DFT results

- W3Nb2 (Fmmm, orthorhombic): PBEsol density of states within about 0.2 eV of the Fermi energy 0.499 states/eV per atom
- BiLa4Sb (I4mm, tetragonal): PBE volume 34 Å^3/atom
- PtRh (P4/mmm, tetragonal): MACE-MPA-0 (machine-learned potential) volume 15 Å^3/atom
- NbTaC2 (P4/mmm), Pb substituting for Ta, 1 in 8: PBEsol (remark: doubtful: it includes the strain energy of another functional's geometry) substitution energy E_sub 8.2 eV
- SnRb2Br4Cl2 (I4/mmm, tetragonal): HSE06@PBE calculated band-gap energy 2.5 eV
- orthorhombic Ag2SO4 (Fddd), (010) surface, 11.3 Å film: HSE06@PBE calculated band-gap energy 3.0 eV; vs measured: Ag2SO4 (Fddd): optical gap 3.86 eV (at room temperature, by diffuse reflectance, on a polycrystalline sample)
- B20 NiSi (P2_13, cubic), (001) face, 11.2 Å thin film: PBE E_vac − EF 4.7 eV; vs measured: NiSi (Pnma): work function 4.84 eV (approximate value)
- GeS (R3m, rhombohedral), neutral Ge-site vacancy (V_{Ge}), S-rich environment, 32 atoms per supercell: PBEsol (remark: doubtful) energy of formation 0.0 eV
- SnSi2Ge3 (Cm, monoclinic), neutral Sn self-interstitial (Sn_{i}), relative to the pure elements, supercell of 36 atoms: r2SCAN (remark: doubtful: it includes the strain energy of another functional's geometry) energy of formation 4.4 eV
- CuLaO2, slab model of the (11-20) surface, around 8 angstroms thick, outermost lanthanum swapped out for indium: PBEsol+D3(BJ) electron affinity 3.8 eV
- Au2LaSi2 (I4/mmm, tetragonal), Pt at the Au position (Pt_{Au}), site fraction 1/10: WC density of states within about 0.4 eV of the Fermi energy 0.303 states/eV per atom
- GaInSeTe (C2, monoclinic), (100) face, 8.4 Å thin film: LDA ionisation energy 5.1 eV
- zinc-blende SiGe, (110) face, d_slab = 3.9 Å, hydrogen termination: LDA calculated minimum direct band gap 2.077 eV
- In3Te4 (R-3m, rhombohedral), neutral Te-site vacancy (V_{Te}) (6-fold site), 28 atoms per supercell: PBE+D3(BJ) average displacement of first-nearest-neighbor atoms away from the defect site 0.100 Å, largest displacement of a host atom 0.238 Å
- delta-GaSe (P6_3mc, hexagonal), free-standing 2D crystal, 2L: LDA electron affinity 4.3 eV; vs measured: GaSe (phase not stated): electron affinity 3.35 eV
- A15 GaNb3: WC density of states within about 0.4 eV of the Fermi energy 1.300 states/eV per atom